First-principles data

Li2AgF4 (space group No. 41) by DFT (r2SCAN) => ρ_calc 3.69 g/cm3, cohesive energy per atom 3.68 eV/atom
Cs2CrO4 (caesium chromate) (space group No. 12) by DFT (r2SCAN) => enthalpy of formation -2.14 eV/atom [lab value: Cs2CrO4 (orthorhombic, Pnma): formation enthalpy -1429 kJ/mol]
KV(SO4)2 (space group No. 12) by r2SCAN+U => ρ_calc 2.82 g/cm3
SrRh2B2 (space group No. 70) by DFT (r2SCAN) => ρ_calc 6.94 g/cm3, decomposition energy (negative if stable) -38 meV atom⁻¹, cohesive energy per atom 5.66 eV/atom, Fermi-level density of states 0.18 per eV per atom
CoCrVO5 (space group No. 15) by r2SCAN+U => atomic volume 11.8 Å^3/atom
Li2CuO2 (lithium cuprate) (space group No. 15) by DFT (r2SCAN) => atomic volume 8.7 Å^3/atom [lab value: Li2CuO2 (Immm): volume 9.85 Å³/atom (diffraction)]
CaAl2O(BO3)2 (space group P-6) by DFT (r2SCAN) => enthalpy of formation -3.07 eV/atom
La2MnAs2Se (space group No. 59) by DFT (r2SCAN) => enthalpy of formation -1.57 eV/atom
LiPd2Sn6 (space group No. 127) by DFT (r2SCAN) => enthalpy of formation -0.26 eV/atom
LiMnRuBr6 (space group No. 146) by PBEsol+DMFT at 600 K, paramagnetic => largest long-lived local moment along one axis in paramagnetic DMFT 4.8 μ_B, theoretical energy gap of the paramagnetic state from dynamical mean-field theory 0.5 eV
PbMnO3 (lead manganite) (space group No. 99) by r2SCANh => theoretical E_gap 0.14 eV
La2MnNi9 (space group Cmmm) by DFT (r2SCAN) => enthalpy of formation -0.24 eV/atom
Li2TiF4 (space group No. 227) by r2SCAN+U => atomic volume 11.1 Å^3/atom
Rb2PdSb2 (space group No. 63) by mBJ => theoretical Eg^dir − Eg (mBJ) 0.14 eV
RhCu4Zn2 (space group R-3m) by DFT (r2SCAN) => enthalpy of formation -0.14 eV/atom
Cs2Co2O5 (space group No. 166), double counting: fixed, kelvin: 600 by PBEsol+DMFT at 600 K with no U on the anions and a fixed double counting => magnetic-ion contribution to the states at the poorer edge of the DMFT gap (0 if there is no gap or a wide band sets it) 0.0 %
B2 cesium fluoride by hybrid DFT (HSE06) => theoretical smallest valence-to-conduction band separation at the same k-point 8.01 eV
NiO (space group Fm-3m) by r2SCANh => theoretical E_gap 4.02 eV [lab value: band gap 3.8 eV (rocksalt, reflectance)]
Tl2SiS3 (space group P-1) by r2SCAN+rVV10 => net spin moment 0.00 Bohr magnetons per atom
CsSH (space group Pmc21) by the RPA on formation and cohesion (on PBEsol's orbitals) => RPA formation energy -0.95 eV/atom, RPA atomization energy per atom 2.84 eV/atom [lab value: CsSH (Pm-3m): formation enthalpy -263 kJ/mol (298 K)]
LaTh2PS4 (space group No. 33) by r2SCAN+rVV10 => atomic volume 23.9 Å^3/atom
Sr2Sn(Se4)(OH)6·6H2O (space group P-1) by r2SCAN+rVV10 => enthalpy of formation -1.28 eV/atom
PbSc2Se4 (space group No. 63) by r2SCAN+rVV10 => ρ_calc 5.95 g/cm3, decomposition energy (negative if stable) 19 meV atom⁻¹, cohesive energy per atom 4.77 eV/atom [lab value: PbSc2Se4 (orthorhombic): density 5.9808 g/cm³ (calculated from lattice parameters, X-ray diffraction)]
Cs3CuBr2F3 (space group No. 12) by DFT (r2SCAN) => theoretical smallest valence-to-conduction band separation at the same k-point 1.15 eV